Calculated properties

crystal; symmetry; case; theory; remark; result; measured
ThAl4C4; I4/m, tetragonal; Hg_Al center, substituted fraction x = 1/12; r2SCAN meta-GGA; -; mean density of states in a window of roughly ±0.4 eV centred on EF 0.267 states/eV per atom; -
TaSnS4; P2/m, monoclinic; -; optB88-vdW; -; "mean density of states in a window of roughly ±0.2 eV centred on EF 0.394 states/eV per atom; GH 24.51 GPa; polycrystalline Young's modulus (Hill) 60.45 GPa; Voigt-Reuss-Hill Poisson ratio ν_VRH 0.233"; -
In5GaSe6; -; sheet; DFT (PBE); doubtful; CBM depth below vacuum 4.22 eV; -
Nb2MoN3; Cmcm, orthorhombic; -; DFT (PBE); -; mean density of states in a window of roughly ±0.4 eV centred on EF 0.347 states/eV per atom; -
Ta3Nb4VC5N3; Cm; -; DFT (PBEsol); -; formation energy from the elements -0.64 eV per atom; -
Ti2PbC; P6_3/mmc, hexagonal; -; DFT-LDA; -; mean density of states in a window of roughly ±0.4 eV centred on EF 0.534 states/eV per atom; -
B1 RbF; -; (0 0 1) surface, 11.5 Å thick film; HSE06@PBE; -; calculated minimum direct energy gap 6.845 eV; bulk RbF (cubic NaCl, Fm-3m): band gap 10.0 eV
In; Im-3m; (111) surface, 8.6 Å film; DFT (PBEsol); -; calculated bandgap energy 0.00 eV; bulk In (I4/mmm): band gap 0 eV (a metal, no gap)
Ru2GeSi; P21; (001) surface, 9.5 Å film; vdW-DF-cx; -; work function Φ 4.51 eV; -
GaBAs2; P3m1, trigonal; (11-20) surface, 5.6 Å thick film; DFT (PBE); -; work function Φ 4.80 eV; -
FeSe2; Pa-3; (001) surface, 8.6 Å film; DFT (PBE); doubtful: it includes the strain energy of another functional's geometry; surface energy per unit area 1.06 J/m²; -
Ti8C5; R-3m, rhombohedral; P_C center (site 3 of 3), doped with 5% phosphorus; DFT (PBE); -; "a 6.162 Å; c 15.10 Å; doped-site bond distance d_avg, averaged over the 6 nearest neighbours 2.323 Å; volumetric strain based on volume per atom 2.443 %"; -
CdInAlS4; R3m, rhombohedral; sheet, 1-layer; PBE+D3(BJ); doubtful; ionization potential 5.20 eV; -
Li3SbTe4; P-43m; As substituting for Te, 1 in 16; MACE-MPA-0 (machine-learned potential); -; substitutional energy 1.27 eV; -
Mo2SSe2Te; P3m1; neutral Te-on-Se antisite (site 2 of 2), 24-atom cell; rev-vdW-DF2; -; "calculated maximum bandgap in the neighbourhood of the Fermi energy 0.432 eV; calculated energy separation between the highest filled and lowest empty states 0.432 eV"; -
ordered K0.8Na0.2Cl; Immm, orthorhombic; (0 1 0) surface, 12.3 Å thick film; PET-OMAD-S (machine-learned potential); -; surface energy per unit area 0.12 J/m²; -
SnTiS4; P-3m1, trigonal; -; HSEsol; -; "calculated maximum bandgap in the neighbourhood of the Fermi energy 1.135 eV; calculated energy separation between the highest filled and lowest empty states 1.135 eV"; -
6H-ZnS; P63mc; neutral Zn interstitial, 36-atom cell, S-rich; optB88-vdW; doubtful: it includes the strain energy of another functional's geometry; formation energy E_f 5.50 eV; -
Bi2Sb4Se2Te7; Cm, monoclinic; sheet, 1-layer; PBE+D3; doubtful; ionization potential 5.01 eV; -
MgSc3; Imm2, orthorhombic; -; DFT-LDA; doubtful: it includes the strain energy of another functional's geometry; enthalpy of mixing ΔH_mix with respect to pure P63/mmc scandium and P63/mmc magnesium 17.83 meV/atom; -
Ge3C; P3m1, trigonal; V_Ge× center (site 2 of 6), 32-site supercell; GFN1-xTB (tight binding); -; mean density of states in a window of roughly ±0.4 eV centred on EF 0.185 states/eV per atom; -
CoNiGe2; Pmc2_1, orthorhombic; (0 1 0) surface, 11.9 Å thick film; DFT-LDA; -; calculated bandgap energy 0.00 eV; -
Al2GeSiO7; Cm, monoclinic; (0 1 0) surface, 7.8 Å thick film; HSE06@PBE; -; calculated minimum direct energy gap 4.818 eV; -
TaS2; -; V_S× center in a sheet, S-rich limit, 36-atom supercell; PET-OMat-S (machine-learned potential); -; formation energy E_f 2.37 eV; -